Computed values

r2SCAN+rVV10 predicts that BiSbAs [P-3m1, trigonal] has a volume of 29.1 Å³ per atom.

r2SCAN predicts that YZnSi [P63/mmc, hexagonal] has a volume of 19.5 Å³ per atom.

r2SCAN+rVV10 predicts that YGaH2(100) surface [Cmcm, orthorhombic] has a work function of 3.35 eV.

revTPSS predicts that Y4InAlSi4 [P4/m, tetragonal] has a magnetic moment of 0.00 μB per atom.

r2SCAN+U+rVV10 predicts that V2O5 [Cmm2, orthorhombic] has a volume of 12.2 Å³ per atom. In the lab, V2O5 (Pmmn) shows a volume of 12.65 Å³/atom (diffraction).

r2SCAN predicts that La3Ti2Ge4N11(100) surface [P4, tetragonal] has a surface energy of 1.88 J/m².

r2SCAN+U gives Rb6MnInO6 [P21, monoclinic] a bulk modulus of 35 GPa.

r2SCAN predicts that LiMnScTi3O8 [R3m] has a magnetic moment of 0.00 μB per atom.

Ziman's formula (on r2SCAN's electron-phonon coupling, with PBEsol's spin-orbit correction) predicts that Zr2AsTe [P63/mmc] (spin-orbit: if heavy) has a rise of the phonon-limited resistivity with temperature at 300 K in r2SCAN, with any correction for spin-orbit coupling of 0.353 % per K.

HSE06 gives ZnSnP2 [P-4m2, tetragonal] a complexity factor of the electrons in HSE06 of 2.2, an electron mass in HSE06, in the lightest direction of 0.18 mₑ, an electron mass in HSE06, in the heaviest direction of 0.21 mₑ, a least vertical distance from the electrons' band to the next, near its edge, in HSE06 of 0.62 eV, an assured complexity factor of the electrons in HSE06 of 1.3 and an assured density-of-states mass of the electrons in HSE06 of 0.18 mₑ.

r2SCAN gives HfSnTe3 [Fddd, orthorhombic] a formation energy of -0.66 eV per atom.

r2SCAN predicts that Gd9Ti6NbO28 [Pm, monoclinic] has a bulk modulus of 150 GPa.

HSE06 gives zincblende GeC [F-43m, cubic] a theoretical band gap of 2.39 eV.

r2SCAN+U gives Ni5Mn3O12 [R-3] a bulk modulus of 209 GPa.

r2SCAN+rVV10, harmonic predicts that NF3 [R3c, rhombohedral] has a lowest optical phonon at Γ (negative if imaginary) by r2SCAN of -12 cm⁻¹, a highest phonon at Γ without the LO shift by r2SCAN of 1053 cm⁻¹, a lowest phonon among the waves that double the cell (negative if imaginary) by r2SCAN of -14 cm⁻¹ and a top of the phonon spectrum by r2SCAN of 1061 cm⁻¹.

r2SCAN, from the Fermi surface predicts that TiNiZn2 [Fm-3m, cubic] has a mean plasma frequency of 3.07 eV.

r2SCAN gives Fe4AlSi3 [P4/mmm, tetragonal] (spin-orbit: if heavy) a resistivity at 300 K of a square wire 8 nm wide in r2SCAN, with any correction for spin-orbit coupling of 16.6 μΩ cm.

r2SCAN+rVV10 predicts that the (110) surface of Cd8Te7Se [F-43m] has a surface energy of 0.38 J/m².

r2SCAN's bands fitted to HSE06's (with spin-orbit coupling) predicts that Cd4Te3S [Pmm2, orthorhombic] has a band gap of the bands used, in HSE06 with spin-orbit coupling of 1.15 eV.

r2SCAN+U predicts that Li2VO3 [C2/m, monoclinic] has a bulk modulus of 118 GPa.

r2SCAN gives vysotskite (PdS) [P42/m] a formation energy of -0.47 eV per atom. In the lab, it shows a formation enthalpy of -75 kJ/mol.

r2SCAN gives Sc2CF2 [P-3m1, trigonal] a volume of 12.6 Å³ per atom.

PBEsol gives the (112) surface of LiNiPtSb [P4/nmm] (no spin) a surface energy of 0.85 J/m².

HSE06 predicts that PbMoO4 [I41/amd] has a formation energy of -1.76 eV per atom. As measured, PbMoO4 (wulfenite, I41/a) has a formation enthalpy of -1051.9 kJ/mol, or -1.817 eV/atom (298.15 K).